Calculated properties

| crystal | space group | system | method | theoretical band gap [eV] | experimental value |
|---|---|---|---|---|---|
| Ni2ZnGa(110) surface | P4/mmm, no. 123 | film 8.1 angstroms in thickness | GGA-PBE | 0.00 | - |
| ordered Ge0.25Si0.75(11-20) surface | R3m, no. 160 | H-passivated thin film, t = 15.5 Å | GGA-PBE | 0.83 | - |
| Al2CTe(11-20) surface | R3m, no. 160 | film 10.8 angstroms in thickness | PBE0 | 1.92 | - |
| B6P | R-3m, no. 166 | - | HSE06@PBE | 3.25 | band gap 3.35 eV |
| MnFe2Ni3 | Pmmm, no. 47 | - | GGA-PBEsol | 0.00 | - |
| gamma-SnF2 | - | - | HSE06@PBE | 4.06 | - |
| Ga3P2As | P3m1 | (11-20) surface, 3.9 Å film | HSE06@PBE | 2.45 | - |
| SiO2(110) surface | I-4, no. 82 | film 6.3 angstroms in thickness | GGA-PBEsol | 3.35 | bulk SiO2 (quartz, P3121): band gap 9.0 eV (approximate) |